| crystal | space group | system | measured | method | remark | result |
|---|---|---|---|---|---|---|
| ordered Zr₀.₅Ti₀.₅Si | Pmn2₁, no. 31 | biaxially strained by +0.5% in the (001) plane | - | LDA | - | density of states within about 0.2 eV of the Fermi level 0.292 states/eV per atom |
| AlCu₂Pt₂ | I4/mmm, no. 139 | using the Co₂Cu₂Al cell parameters | - | WC | - | density of states within about 0.2 eV of the Fermi level 0.243 states/eV per atom |
| TiSSe | R3m | - | - | LDA | doubtful | density of states within about 0.2 eV of the Fermi level 0.314 states/eV per atom |
| vanadium dioxide(R) | - | - | - | GGA-PBE | - | density of states within about 0.2 eV of the Fermi level 0.511 states/eV per atom; spin polarisation near the Fermi level 96.64 %; largest spin moment on one atom 1.051 μB |
| TlCu₂Se₂ | I4/mmm, no. 139 | -1.5% uniaxial strain parallel to [100] | - | r²SCAN | - | density of states within about 0.2 eV of the Fermi level 0.454 states/eV per atom; energy relative to the unstrained cell 0.950 meV/atom; uniaxial stress, positive in tension -0.926 GPa |
| ZrPtSe3Te | - | sheet | - | LDA | - | density of states within about 0.2 eV of the Fermi level 0.266 states/eV per atom |
| ordered Ta₀.₅Nb₀.₅C | P6̄m2, no. 187 | biaxially strained by -0.8% in the (0001) plane | - | revPBE | - | density of states within about 0.2 eV of the Fermi level 0.430 states/eV per atom; mean Fermi velocity 6.116 10⁵ m/s; energy relative to the unstrained cell 3.055 meV/atom; mean in-plane stress, positive in tension -4.512 GPa |
| fcc cobalt | - | +2.4% biaxial strain parallel to (001), zero out-of-plane strain | Co (cubic close-packed (fcc), nanocrystalline, Fm-3m): ordered moment 1.8 μB (film, 21.6 nm, for Co, 300 K, SQUID magnetometry) | PW91 | - | density of states within about 0.2 eV of the Fermi level 1.243 states/eV per atom; mean Fermi velocity 3.588 10⁵ m/s; spin polarisation near the Fermi level -74.43 %; largest spin moment on one atom 1.756 μB |
| rutile ruthenium(IV) oxide | - | biaxially strained by -2.4% in the (001) plane | - | r²SCAN+rVV10 | - | density of states within about 0.2 eV of the Fermi level 0.440 states/eV per atom |
| In₃Sr₂As₃ | P4mm, no. 99 | using the Ca₂In₃As₃ cell parameters | - | GGA-PBEsol | doubtful | density of states within about 0.2 eV of the Fermi level 0.259 states/eV per atom |
| iridium (Ir) | Im3̄m, no. 229 | - | - | AM05 | - | density of states within about 0.2 eV of the Fermi level 1.931 states/eV per atom; mean Fermi velocity 3.565 10⁵ m/s; spin polarisation near the Fermi level -7.66 %; largest spin moment on one atom 0.367 μB; energy relative to the fcc structure 684.3 meV/atom |
| AuLi₂Ge | F4̄3m, no. 216 | -0.8% uniaxial strain parallel to [001] | - | GGA-PBE | - | density of states within about 0.2 eV of the Fermi level 0.264 states/eV per atom; mean Fermi velocity 9.562 10⁵ m/s; energy relative to the unstrained cell 0.076 meV/atom; uniaxial stress, positive in tension -0.219 GPa |
| ordered In₀.₅Ga₀.₅Sb₀.₅As₀.₅ | P3m1, no. 156 | - | - | PBE+D3(BJ) | - | density of states within about 0.2 eV of the Fermi level 0.099 states/eV per atom |
| ordered WS₁.₅Se₀.₅ | P3m1, no. 156 | - | - | r²SCAN | doubtful | density of states within about 0.2 eV of the Fermi level 0.330 states/eV per atom |
| CoMnB₂ | Pmn2₁, no. 31 | - | - | revPBE | - | density of states within about 0.2 eV of the Fermi level 0.500 states/eV per atom; spin polarisation near the Fermi level -47.61 %; largest spin moment on one atom 1.642 μB |
| tin(IV) sulfide (SnS₂) | - | two-dimensional structure, using the WS₂ cell parameters | - | GGA-PBEsol | - | density of states within about 0.2 eV of the Fermi level 0.519 states/eV per atom |